With BEEF-vdW, we obtain for B20 RuGe in P213 a formation energy of -0.2 eV atom⁻¹.

Calculations on CoGa2O4 in Imma with r²SCAN+U (remark: in its own antiferromagnetic order) yield a magnetization M of 0.0 Bohr magnetons per atom.

With rVV10, we obtain for hexagonal Ti2Ga in P63/mmc, No. 194 an average volume per atom of 16 Å^3/atom. In experiments on it, the volume is 16.15 Å³/atom (diffraction).

With HSE06+D3, we obtain for orthorhombic KVO3 in Pbcm, No. 57 a high-frequency dielectric constant of 3.03.

Calculations on cubic SrGeO3 with vdW-DF3-opt2 yield a bulk modulus B of 174 GPa. In experiments on SrGeO3 (Pm-3m), the bulk modulus is 203 GPa (powder, synchrotron X-ray diffraction at 22-55 GPa).

With PBEsol with ACBN0's U's, we obtain for orthorhombic Ba2YInSe5 in Cmc21, No. 36 (structure relaxed with r2SCAN+rVV10) a calculated bandgap energy of 1.9 eV. In experiments on it, the band gap is 2.31 eV (powder, diffuse reflectance).

Calculations on wolframite-type MgWO4 with r²SCAN, under hydrostatic pressure yield a bulk modulus B of 151 GPa. In experiments on it, the bulk modulus is 160 GPa (wolframite, powder, high-pressure x-ray diffraction).

Calculations on monoclinic Cs2ZnGe3S8 in P21/c, No. 14 (structure relaxed with r2SCAN+rVV10) with G0W0 from r²SCAN (remark: it relaxed far from the starting structure) yield a calculated minimum direct band gap of 4.01 eV.